Calculated properties

## ScB3N4 (space group Pmm2, No. 25)
rev-vdW-DF2 results
formation energy: -0.54 eV per atom

## L12 Al3Ti (space group Pm-3m, No. 221)
TPSS results
formation energy: -0.39 eV per atom
experimental value: Al3Ti (I4/mmm): formation enthalpy -34 kcal/mol

## MoTi2N3 (space group Immm, No. 71)
DFT-PBE results
formation energy: -1.20 eV per atom

## ordered Hf0.5Ti0.5O2 (space group Pmn2_1, No. 31)
vdW-DF2 results
remark: doubtful: it includes the strain energy of another functional's geometry
formation energy: -3.60 eV per atom
experimental value: HfTiO4 (orthorhombic alpha-PbO2 type, disordered, Pbcn): formation enthalpy -2034 kJ/mol, or -3.513 eV/atom (powder, 298 K, oxide-melt solution calorimetry with tabulated oxide enthalpies)

## LaSbO4 (space group Cmc2_1, No. 36)
DFT-PBE results
remark: doubtful: it includes the strain energy of another functional's geometry
formation energy: -2.02 eV per atom

## Al7SrBaGe (space group P4mm, No. 99)
PET-OMat-S (machine-learned potential) results
formation energy: -0.26 eV per atom

## NiPdPt2Ge4 (space group Pm, No. 6)
PET-OMat-S (machine-learned potential) results
formation energy: -0.42 eV per atom

## PtNiAsI (space group P3m1, No. 156)
SevenNet-0 (machine-learned potential) results
formation energy: -0.08 eV per atom

## PbSiP2 (space group R3m, No. 160)
PBE+D3(BJ) results
formation energy: 0.09 eV per atom

## SnRuPb2O6 (space group I4/m, No. 87)
RPBE results
remark: doubtful: it includes the strain energy of another functional's geometry
formation energy: -0.92 eV per atom

## In2CS (space group P3m1)
rSCAN results
remark: doubtful: it includes the strain energy of another functional's geometry
formation energy: 0.10 eV per atom

## BaSrCuO3 (space group Imm2)
DFT-PBE results
remark: doubtful: it includes the strain energy of another functional's geometry
formation energy: -1.98 eV per atom

## CuNa2CsSe2 (space group P4mm, No. 99)
DFT-PBEsol results
formation energy: -0.51 eV per atom

## Fe2CoPtNi4 (space group Pmm2)
MACE-MPA-0 (machine-learned potential) results
formation energy: -0.11 eV per atom

## Sn2TiS5Se (space group P3m1, No. 156)
PBE+D3(BJ) results
formation energy: -0.78 eV per atom

## V3Sb7 (space group Im-3m)
revTPSS results
remark: doubtful: it includes the strain energy of another functional's geometry
formation energy: -0.08 eV per atom